[GGA-PBE] CoCu2 (I4/mmm), (001) surface, 5.6 Å film: surface energy = 1.5 J/m²
[GGA-PBE] LaBiGa₂O₆ (R3, No. 146), neutral vacancy on the gallium sublattice (site 1 of 2), pure-element reservoirs, 30-atom supercell: defect formation energy = 6.4 eV
[GGA-PBE] beta-LiAl (Fd-3m): lattice constant a = 6.366 Å, density = 1.747 g/cm³, mean distance to the nearest neighbour = 2.757 Å, shortest distance between two atoms = 2.757 Å [expt.: a = 6.37 Å (δ, cubic), density = 1.725 g/cm³ (δ, cubic)]
[DFT-LDA] BiAsSe₂Te (R3m, No. 160), isolated sheet, N = 2 layers (remark: doubtful): ionization potential = 5.7 eV
[r²SCAN] body-centered tetragonal In(100) slab, 3.8 Å thick: mean distance to the nearest neighbour = 3.132 Å, distance between the film's outermost nuclei = 1.712 Å, shortest distance between two atoms = 3.132 Å
[PBE0@PBE] ordered W₀.₅Mo₀.₅S₂ (P-6m2, No. 187): theoretical widest gap near the Fermi level = 2.021 eV, theoretical gap between filled and empty levels = 2.021 eV [expt.: W0.5Mo0.5S2 (alloy, P63/mmc): band gap = 1.4 eV (photoluminescence at ambient conditions)]
[DFT-LDA] SnSi₂CGe₂ (P1, No. 1), substitutional gallium on the tin site (next to 2 C and 2 Ge), site fraction 1/6: density of states within about 0.4 eV of the Fermi level = 0.132 states/eV per atom
[r2SCAN+rVV10] Ti2CTe2 (I4/mmm), sheet, 3 layers: cleavage energy = 0.4 J/m²
[r²SCAN] corundum-type In₂O₃(0001) slab (R-3c, No. 167), 7.3 Å thick: mean distance to the nearest neighbour = 2.067 Å, distance between the film's outermost nuclei = 4.949 Å, shortest distance between two atoms = 1.990 Å
[GGA-PBE] SrCuFeO₃(010) slab (Amm2, No. 38), 3.9 Å thick: density of states within about 0.2 eV of the Fermi level = 0.306 states/eV per atom, spin polarisation near the Fermi level = 53.08 %, largest spin moment on one atom = 3.287 μB
[GGA-PBEsol] fergusonite YNbO4 (C2/c), (010) surface, 16.4 Å film: surface energy = 1.3 J/m²
[GGA-PBE] LaNiPt₄ (Cmmm, No. 65): density of states within about 0.4 eV of the Fermi level = 0.846 states/eV per atom, energy of mixing from LaNi5 and LaPt5 in the P6/mmm structure = -39.86 meV/atom
[GGA-PBEsol] Y₃AlO₆(010) slab (Cm, No. 8), 5.2 Å thick: theoretical band gap = 2.7 eV
[PET-OMAD-S+D3(BJ) (machine-learned potential)] Bi₂Sb₂Se₃Te₃ (Pm, No. 6): volume = 28 Å³ per atom
[PET-MAD-S 1.6 (machine-learned potential)] Sc3In2N5 (I4/mmm) (remark: without LO-TO splitting): top optical phonon = 631 cm⁻¹
[GGA-PBEsol] α-quartz SiO2 (P3121), (0001) surface, 7.3 Å film (remark: doubtful: it includes the strain energy of another functional's geometry): surface energy = 2.4 J/m² [expt.: SiO2 (quartz, P3121): mean surface energy = 0.78 J/m² (powder)]
[r²SCAN] TaAl₃, slab model of the (100) surface, ~8 Å thick, outermost Al replaced by Pd: work function = 4.5 eV
[GGA-PBE] Co₂Al₃ (C2/m, No. 12), substitutional iron on the cobalt site, Fe doping level: 25%: density of states within about 0.4 eV of the Fermi level = 0.605 states/eV per atom
[GGA-PBEsol] NbS2 (P42/mnm), (110) surface, 8.5 Å film: work function = 5.2 eV
[GGA-PBE] Co₃NiSi₄ (R3, No. 146), substitutional gold on the nickel site, site fraction 1/4: lattice constant a = 6.330 Å, lattice constant c = 7.810 Å, mean distance from the doped site to its 13 nearest neighbours = 2.647 Å, change in volume per atom = 2.749 %
[DFT-LDA] Sb₄SeSTe₄ (Pm, No. 6): volume = 29 Å³ per atom
[DFT-LDA] Pt5TlSi (P4/mmm), In substituting for Tl, under +2.25% of biaxial strain in the (001) plane (on the ordered crystal's own axes), 1 in 4 (remark: doubtful): density of states within about 0.4 eV of the Fermi level = 0.457 states/eV per atom
[revPBE] PtCu₄(10-11) slab (R-3m, No. 166), 9.1 Å thick (remark: doubtful: it includes the strain energy of another functional's geometry): surface energy = 1.7 J/m²
[DFT-LDA] orthorhombic Cu₂GeSe₃: density of states within about 0.2 eV of the Fermi level = 0.180 states/eV per atom